W4Si3Ge5 (Imm2, No. 44), 5 GPa by HISS+SOC → volume 13.8 Å³/atom
Ca3SeTe2 (P-3m1) by DFT (PBEsol) → volume 29.1 Å³/atom
TiSnTaS6 (P3m1) by HSE06+D3(BJ) → volume 19.2 Å³/atom
Bi2Te3 (bismuth telluride) (Pnma, No. 62) by PET-OMAD-S+D3(BJ) (machine-learned potential) → volume 30.8 Å³/atom; vs measured: Bi2Te3 (R-3m): volume 33.87 Å³/atom (diffraction)
Ga5N2As2Sb (R3m, No. 160), biaxially strained by -1% in the (0001) plane by HSE12s → volume 18.6 Å³/atom
MgZr3N (Pmmm, No. 47) by MACE-MPA-0 (machine-learned potential) → volume 19.1 Å³/atom
LuScS2BrCl (Pmm2) by rVV10 → volume 25.6 Å³/atom
PbSiGe6 (I-4, No. 82), biaxially strained by +2% in the (001) plane by r2SCAN+SOC → volume 24.9 Å³/atom
Sn3Ge (C2/m, No. 12) by DFT-LDA → volume 30.1 Å³/atom
AlScIrPt (F-43m, No. 216) by hybrid DFT (HSE06) → volume 15.4 Å³/atom
Hg2SSe (Pmc2_1, No. 26) by DFT (r2SCAN) → volume 27.8 Å³/atom
FeGa2Si (P6_3/mmc, No. 194), biaxially strained by -3.6% in the (0001) plane by DFT (PBEsol) → volume 12.8 Å³/atom